DFT results

Hf2Ti2NbC5 (Imm2) was studied in r²SCAN, where its ρ_calc equals 8.870 g/cm³, its average nearest-neighbor distance equals 2.231 Å, its unit cell dimension a equals 3.180 Å, its b equals 4.489 Å, its lattice parameter c equals 15.88 Å and its average distance from C to its 6 nearest neighbors equals 2.247 Å.
When NbGe2 (P6222) is measured, the density is 8.2 g/cm³ (CrSi2 type, x-ray density) and a = 4.96, c = 6.77 Å (hexagonal). CrSi2-type NbGe2 was studied in GGA-PBEsol, where its ρ_calc equals 8.321 g/cm³, its average nearest-neighbor distance equals 2.658 Å, its unit cell dimension a equals 4.938 Å, its lattice parameter c equals 6.753 Å and its average distance from Nb to its 10 nearest neighbors equals 2.779 Å.
In experiments on Ge2N2O (Cmc21), a = 9.312, b = 5.755, c = 5.105 Å (time-of-flight neutron diffraction, on the paper's own axes). Within GGA-PBEsol, Ge2N2O (Cmc2_1) is found to have a ρ_calc of 4.536 g/cm³, an average nearest-neighbor distance of 1.791 Å, a unit cell dimension a of 9.343 Å, a b of 5.784 Å, a lattice parameter c of 5.128 Å and an average distance from Ge to its 4 nearest neighbors of 1.817 Å.
When Zr0.5Ti0.5O2 (orthorhombic, Pbcn) is measured, the density is 5.15 g/cm³ (theoretical density from unit cell). ordered Zr0.5Ti0.5O2 (I-4m2) was studied in GGA-PBE, where its ρ_calc equals 4.301 g/cm³, its average nearest-neighbor distance equals 1.999 Å and its average distance from Zr to its 6 nearest neighbors equals 2.085 Å.
Sr2CaMgC4O12 (Pm) was studied in r²SCAN, where its ρ_calc equals 3.402 g/cm³, its average nearest-neighbor distance equals 1.508 Å, its unit cell dimension a equals 6.455 Å, its b equals 5.091 Å, its lattice parameter c equals 7.129 Å and its lattice angle β of the conventional cell equals 91.76 deg.
Within GGA-PBEsol, Ba2ZrRuO6 (P4/mmm) is found to have a ρ_calc of 6.877 g/cm³, an average nearest-neighbor distance of 2.186 Å, a unit cell dimension a of 5.765 Å, a lattice parameter c of 4.090 Å and an average distance from Ba to its 12 nearest neighbors of 2.886 Å.
SnSi2S2O4 (P1) was studied in GGA-PBEsol, where its ρ_calc equals 3.126 g/cm³, its average nearest-neighbor distance equals 1.771 Å, its unit cell dimension a equals 5.147 Å, its b equals 5.812 Å, its lattice parameter c equals 5.973 Å and its average nearest-neighbor distance for oxygen atoms equals 1.616 Å.
SnPbSi2 (P3m1) was studied in DFT-LDA, where its ρ_calc equals 5.808 g/cm³, its average nearest-neighbor distance equals 2.596 Å, its unit cell dimension a equals 4.246 Å, its lattice parameter c equals 6.998 Å, its average distance from Si to its 4 nearest neighbors equals 2.608 Å and its average distance from Pb to its 4 nearest neighbors equals 2.627 Å.
Cd2MgZnSe4 (Pm) was studied in GGA-PBEsol, where its ρ_calc equals 5.002 g/cm³, its average nearest-neighbor distance equals 2.523 Å, its unit cell dimension a equals 6.864 Å, its b equals 4.189 Å, its lattice parameter c equals 7.278 Å and its lattice angle β of the conventional cell equals 90.14 deg.
ordered Ge0.375Sn0.25Si0.375 (Cm) was studied in GGA-PBE, where its ρ_calc equals 4.189 g/cm³, its average nearest-neighbor distance equals 2.477 Å, its unit cell dimension a equals 10.44 Å, its b equals 4.132 Å, its lattice parameter c equals 9.914 Å and its lattice angle β of the conventional cell equals 90.08 deg.
ordered Sn0.5SiGe1.5N4 (Pm) was studied in GGA-PBEsol, where its ρ_calc equals 4.900 g/cm³, its average nearest-neighbor distance equals 1.800 Å, its unit cell dimension a equals 7.869 Å, its b equals 3.077 Å, its lattice parameter c equals 7.983 Å and its lattice angle β of the conventional cell equals 117.7 deg.
Within r²SCAN, ThScAs2 (P4/mmm) is found to have a ρ_calc of 7.175 g/cm³, an average nearest-neighbor distance of 2.902 Å, an average distance from Th to its 6 nearest neighbors of 2.912 Å and an average distance from Sc to its 6 nearest neighbors of 2.912 Å.
MnTaO4 (C2/m) was studied in GGA-PBE, where its ρ_calc equals 6.328 g/cm³, its average nearest-neighbor distance equals 1.894 Å, its unit cell dimension a equals 13.20 Å, its b equals 3.858 Å, its lattice parameter c equals 6.550 Å and its lattice angle β of the conventional cell equals 109.3 deg.
Within GGA-PBEsol, LaBiAl2O6 (R3) is found to have a ρ_calc of 7.625 g/cm³, an average nearest-neighbor distance of 2.001 Å, a unit cell dimension a of 5.359 Å, a lattice parameter c of 13.08 Å, an average distance from Bi to its 6 nearest neighbors of 2.428 Å and an average distance from La to its 6 nearest neighbors of 2.545 Å.
Within GGA-PBEsol, Ba3SnO5 (I4/mcm) is found to have a ρ_calc of 6.284 g/cm³, an average nearest-neighbor distance of 2.283 Å, a unit cell dimension a of 7.229 Å, a lattice parameter c of 12.35 Å and an average distance from Sn to its 4 nearest neighbors of 1.956 Å.
Within GGA-PBE, Al3In (I4/mmm) is found to have a ρ_calc of 4.226 g/cm³, an average nearest-neighbor distance of 2.977 Å, a unit cell dimension a of 4.211 Å, a lattice parameter c of 8.676 Å, an average distance from In to its 12 nearest neighbors of 3.008 Å and an average distance from Al to its 12 nearest neighbors of 3.008 Å.